compound; symmetry; theory; formation energy from the elements [eV atom⁻¹]; measured
Nb7Ge3; I4/mcm; r²SCAN; -0.35; -
scandium osmium oxide (ScOsO4); P2_1/c, No. 14; r²SCAN; -2.26; -
TiIn2C; I4/mmm; r²SCAN; -0.34; -
TiSi2 (titanium disilicide); I4/mmm, No. 139; r²SCAN; -0.32; TiSi2 (Fddd): formation enthalpy -170 kJ/mol (give or take 0.029, by high-temperature calorimetry)
NaCuO2 (sodium cuprate(III)); C2/m, No. 12; r2SCAN+U; -1.14; -
lanthanum cobalt sulfide (La2Co2S5); C2/m, No. 12; r2SCAN+rVV10; -1.46; -
SnGe2O5; Cmmm, No. 65; r2SCAN+rVV10; -1.47; -
yttrium molybdenum nitride (YMo3N6); P6_3/mcm, No. 193; r²SCAN; -0.66; -